orthorhombic In2AlGaNSb3 (No. 25) | DFT-r2SCAN | E_form -0.01 eV atom⁻¹
orthorhombic ZrGe2 (No. 70) | DFT-HSE06 | volume 17.9 Å³/atom [observed: ZrGe2 (Cmcm): volume = 17.78 Å³/atom (diffraction)]
monoclinic Cd3Sc3As3SeS2 (No. 8) | r²SCAN+D3(BJ) (remark: doubtful: it includes the strain energy of another functional's geometry) | enthalpy of mixing ΔH_mix from the R3m end members CdScAsS and CdScAsSe -0.161 meV/atom
tetragonal TaPd (No. 129), biaxially strained by +3% in the (001) plane, cell otherwise fixed | DFT-HSE06 | lowest zone-centre optic mode frequency (negative when imaginary) 124.3 cm^-1
Sc4HfTiIn6 (I4/mmm) | N12 | near-Fermi-level density of states (DOS, window half-width ≈ 0.4 eV) 0.904 states/eV per atom | maximum spin magnetic moment on a single atom 0.000 μB
monoclinic ordered AlP0.6As0.4 (No. 8) | DFT (LDA) | E_form -0.58 eV atom⁻¹
trigonal Be3Cd3SeTe5 (No. 156) | PET-MAD-S 1.6 (machine-learned potential) | volume 27.8 Å³/atom
hexagonal LaCuO2 (No. 194), (0001)-plane biaxial strain: -0.5% | DFT-r2SCAN (remark: without LO-TO splitting) | highest phonon wavenumber at q = 0 (without LO–TO splitting) 715 cm^-1 [observed: unstrained LaCuO2 (3-layer polytype, R-3m): highest zone-centre phonon = 652 cm⁻¹ (powder, Raman)]
CsLiOsO4 (I-4) | MACE-MPA-0 (machine-learned potential) | polycrystalline shear modulus in the Voigt-Reuss-Hill approximation 8.83 GPa | VRH Young's modulus 23.55 GPa | C11 43.87 GPa | C12 7.10 GPa | C13 17.97 GPa | C33 38.45 GPa
rhombohedral Al3B2P3Sb2 (No. 160), using the Al3B2P3As2 cell parameters | rMS-RPBEl | theoretical bandgap 0.00 eV
monoclinic Na2NiZnO4 (No. 10), ε_[100] = +2.4%, uniaxial | SOGGA | volume 10.2 Å³/atom
rhombohedral ordered In0.6Al0.4As0.2Sb0.8 (No. 160), (10-10)-plane biaxial strain: +2% | DFT-PBEsol | cell parameter a 4.421 Å | unit-cell parameter c 55.46 Å | ρ 5.011 g/cm³ | mean nearest-neighbour (NN) spacing 2.692 Å | shortest Al–X distance (X in the first shell) 2.484 Å | longest center-to-vertex distance in the Al coordination polyhedron 2.729 Å
trigonal RbSnAs (No. 156) | DFT (LDA) | volume 31.4 Å³/atom
tetragonal MnBeZn2O4 (No. 121) | SevenNet-l3i5 (machine-learned potential) | bulk elastic modulus 134 GPa
hexagonal Zn3STe2 (No. 186) | DFT-PBEsol | C13 32.57 GPa | C33 112.1 GPa | C44 20.91 GPa | VRH Poisson's ratio 0.304 | longitudinal wave speed c_L in a polycrystal 4.080 km s⁻¹ | transverse sound velocity v_t of the polycrystalline aggregate 2.164 km s⁻¹
tetragonal ordered HfRhAs0.5P0.5 (No. 115) | SevenNet-0 (machine-learned potential) (remark: without LO-TO splitting) | highest phonon wavenumber at q = 0 (without LO–TO splitting) 205 cm^-1